First-principles data

CoCuPtTi (Pmmm); PBE; DOS within ~0.4 eV of EF: 0.346 states/eV per atom
ZrSeTe, sheet, two layers, turned 180°, Te over Zr; PBE+D3(BJ); interlayer binding energy Eb of the two sheets: 0.419 J/m2
ordered Hg0.5Zn0.5Se0.5Te0.25S0.25 (P3m1), 1 + 1 superlattice; r2SCAN; E_f: -0.46 eV per atom
In2MgZnSi2N6 (P1), 2 + 2 superlattice; r2SCAN; me*: 0.27 mₑ
HfCl4 (hafnium(IV) chloride) (P2/c); r²SCAN+D3(BJ) (remark: doubtful); reciprocal of the direction-averaged inverse hole effective mass: 1.720 mₑ
L10 NiFe (P4/mmm); MS2; magnetization M: 1.70 μB/atom; vs experiment: Fe0.5Ni0.5 (alloy, Fm-3m): saturation moment per atom 1.69 μB (experimental value quoted from Swartzendruber et al.)
Pd (palladium); r2SCAN (remark: doubtful); DOS within ~0.4 eV of EF: 1.594 states/eV per atom
InSe (indium(II) selenide), atomically thin sheet, two layers, turned 180°, Se over a hollow; PBE+D4; valence band maximum below the vacuum level: 5.60 eV
Ba2F2BrCl (P4mm), 1 + 1 superlattice; PBEsol; reciprocal of the direction-averaged inverse hole effective mass: 1.206 mₑ; maximum phonon frequency at Γ (simulation cell): 273.2 cm-1
FGe2Y3 (P-4m2); PBE; DOS within ~0.4 eV of EF: 0.658 states/eV per atom
Co2GeNiPdSi3 (Pm), 1 + 1 superlattice; PBEsol; E_f: -0.55 eV per atom
SnS2, sheet, two layers, parallel, S over S; PBE+D3(BJ); EA: 5.26 eV
LiScSe2 (P-6m2); PET-MAD-S 1.6 (machine-learned potential); K0: 50 GPa
As4CGe2O2Si (P1), 2 + 2 superlattice; PBEsol; E_f: -0.23 eV per atom
MgN4Si2Sn (Cm); PBEsol; atomic volume: 11.9 Å³ per atom
MnFeCo2Pd2Ni2 (Pmmm), 1 + 1 superlattice; PBEsol; average distance from Mn to its 12 nearest neighbors: 2.574 Å
BiSbSeTe2, atomically thin sheet, two layers, turned 180°, Te over Te; PBE+D3; valence band maximum below the vacuum level: 5.14 eV
BiSbTe3, atomically thin sheet, two layers, turned 180°, Te over a deeper Te; PBE+D3(BJ); valence band maximum below the vacuum level: 4.82 eV
LaLuO8Ta2 (P-1), 2 + 2 superlattice; PBE; theoretical Eg: 4.07 eV
SeTeW, atomically thin sheet; optB86b-vdW (remark: doubtful); valence band maximum below the vacuum level: 4.75 eV
Se2SnZn (Pm); HSE06@PBE; theoretical Eg: 0.59 eV
GaSe (gallium monoselenide), atomically thin sheet, two layers, turned 180°, Se over Ga; PBE+D3(BJ); interlayer binding energy Eb of the two sheets: 0.293 J/m2
Sb2SeTe2, sheet; PBE+D3(BJ) (remark: doubtful); valence band maximum below the vacuum level: 5.42 eV
ordered FeSe0.5Te0.5 (P-6m2); PBE; unit-cell parameter a: 4.000 Å; unit-cell parameter c: 5.057 Å; density: 7.542 g/cc; mean distance to the closest neighbouring atom: 2.521 Å; average distance from Fe to its 8 nearest neighbors: 2.607 Å